{"compound": "rhombohedral BiSnSbTe4", "space_group": "No. 160", "method": "MS2", "remark": "doubtful: the gap is so narrow that the bands may be inverted", "hole effective mass mh* harmonically averaged over directions [m_0]": 0.068}
{"compound": "Si3C5", "space_group": "P3m1", "method": "PBE", "average volume per atom [Å3/atom]": 9}
{"compound": "BeGeAs2", "space_group": "R3m", "system": "(11-20) surface, 5.7 Å film", "method": "WC", "computed Eg [eV]": 0.0}
{"compound": "monoclinic NdK3P2O8", "space_group": "No. 11", "method": "HSE03", "remark": "doubtful", "computed widest gap in the density of states around EF [eV]": 4.929, "computed ε(lowest unoccupied) − ε(highest occupied) [eV]": 4.929}
{"compound": "monoclinic GaAlIn2O6", "space_group": "No. 8", "method": "PBEsol", "G_VRH [GPa]": 49.89, "isotropic Young's modulus in the Voigt–Reuss–Hill (VRH) scheme [GPa]": 135.9, "highest Gamma-point phonon wavenumber of the calculated cell [cm^-1]": 747.3, "ΔH_mix relative to InGaO3 (Cm) and InAlO3 (Cm) [meV/atom]": -10.50}
{"compound": "monoclinic GaNaK2As2", "space_group": "No. 15", "system": "Ti_Ga center, site fraction 1/4", "method": "HSEsol", "remark": "doubtful: the run may have ended in a false, metastable or unconverged electronic or spin state", "computed widest gap in the density of states around EF [eV]": 1.406, "computed ε(lowest unoccupied) − ε(highest occupied) [eV]": 0.000, "total spin magnetic moment of the cell [Bohr magnetons]": 0.500, "maximum local spin moment [Bohr magnetons]": 0.455}
{"compound": "monoclinic TiZrMoHfO8", "space_group": "No. 3", "method": "LDA", "magnetic moment [μ_B/atom]": 0.2}
{"compound": "rhombohedral Al3TiO6", "space_group": "No. 146", "system": "neutral V_Al center (site 1 of 3), 40-atom simulation cell", "method": "PBEsol", "remark": "doubtful", "mean density of states in a window of roughly ±0.4 eV centred on EF [states/eV per atom]": 0.138, "spin polarisation in the vicinity of the Fermi level [%]": 66.85}
{"compound": "orthorhombic MoTa2 (001)", "space_group": "No. 69", "system": "20.4 Å slab", "method": "PBE", "specific surface energy [J/m^2]": 2.5}
{"compound": "delafossite AlCuO2", "space_group": "No. 166", "system": "Mg_Al center, 1-in-7 doping, with +0.8% equibiaxial strain parallel to (0001)", "method": "PBEsol", "cell length a [Å]": 2.874, "c lattice constant [Å]": 16.86, "average nearest-neighbor distance at the 6-coordinate dopant site [Å]": 2.030, "relative variation of the volume per atom [%]": -0.131}
{"compound": "fcc Ti (001)", "system": "18.3 Å slab", "method": "revPBE", "mean density of states in a window of roughly ±0.2 eV centred on EF [states/eV per atom]": 1.969}
{"compound": "Co", "space_group": "Fm-3m", "system": "(111) surface, 16.1 Å film", "method": "MEAM (force field)", "specific surface energy [J/m^2]": 2.1, "measured": "Co (Fm-3m): mean surface energy = 2.282 J/m² (high temperature, near melting point)"}
{"compound": "trigonal Mo2W2S3Se5", "space_group": "No. 156", "method": "PBE+D3(BJ)", "cell length a [Å]": 3.229, "c lattice constant [Å]": 25.02}
{"compound": "orthorhombic GeSe", "system": "free-standing 2D crystal, 3-layer slab", "method": "r²SCAN+rVV10", "computed Eg [eV]": 1.1, "measured": "GeSe (Pnma): band gap = 1.26 eV (nanostructure, 4 layers, diffuse reflectance)"}
{"compound": "MnBi2Te4", "space_group": "R-3m", "system": "sheet, 2 layers", "method": "LDA", "remark": "not the ground state", "maximum local spin moment [Bohr magnetons]": 4.588}
{"compound": "Ta5NbAs2P4", "space_group": "Cm", "method": "r2SCAN", "remark": "doubtful: it includes the strain energy of another functional's geometry", "E_form [eV/atom]": -0.9}